Calculated properties

We ran MACE-MPA-0 (machine-learned potential) on orthorhombic Bi1 Cs1 O5 Sr2 (space group Immm) and found that its cell volume per atom is 18.3 Å^3/atom.

We ran DFT (PBEsol) on CoAg7 (space group Fmmm) and found that its cell volume per atom is 16.0 Å^3/atom.

We ran DFT (PBEsol) on orthorhombic Ba3 Ga1 Ge6 Pd3 Si2 (space group Fmm2) and found that its cell volume per atom is 20.8 Å^3/atom.

As measured, Nb4 O5 (P42/nmc) has a volume of 11.83 Å³/atom (diffraction). We ran r2SCAN meta-GGA on tetragonal Nb4 O5 (space group P42/nmc) and found that its cell volume per atom is 11.9 Å^3/atom.

When rhombohedral Co5 Te6 (space group R-3) is calculated with r2SCAN meta-GGA (remark: doubtful: a missing or small moment may come from starting with too little spin, or none), the cell volume per atom is 18.7 Å^3/atom.

We ran SevenNet-0 (machine-learned potential) on LaTeSe2O (space group P4/nmm) and found that its cell volume per atom is 25.0 Å^3/atom.

We ran PET-OMat-S (machine-learned potential) on Co2Pt2Ni5 (space group C2/m) and found that its cell volume per atom is 12.0 Å^3/atom.

We ran r2SCAN meta-GGA on monoclinic Si8 Ta1 W3 (space group C2/m) and found that its cell volume per atom is 13.7 Å^3/atom.

We ran HSE06 hybrid DFT on monoclinic Bi1 In1 Pd2 Sn1 (space group C2/m) and found that its cell volume per atom is 22.5 Å^3/atom.

When tetragonal N2 Na1 Ta1 (space group I-42d) is calculated with r2SCAN meta-GGA, the cell volume per atom is 15.6 Å^3/atom.

We ran HSE06 hybrid DFT on monoclinic K1 Rb1 Sb1 Sc1 Te4 (space group P2/m) and found that its cell volume per atom is 35.0 Å^3/atom.

We ran rVV10 on CuAs2Se (space group P3m1) and found that its cell volume per atom is 22.5 Å^3/atom.

When tetragonal Ga1 Nb1 Pd1 (space group I4mm) is calculated with DFT (PBEsol), the cell volume per atom is 15.2 Å^3/atom.

We ran r2SCAN meta-GGA on Zr5Zn (space group P4/mmm) and found that its cell volume per atom is 21.8 Å^3/atom.

We ran DFT (PBEsol) on tetragonal Hg3 S1 Te2 (space group I-4m2) and found that its cell volume per atom is 31.4 Å^3/atom.

We ran MACE-MPA-0 (machine-learned potential) on WRuNiSi3 (space group R3m) and found that its cell volume per atom is 15.0 Å^3/atom.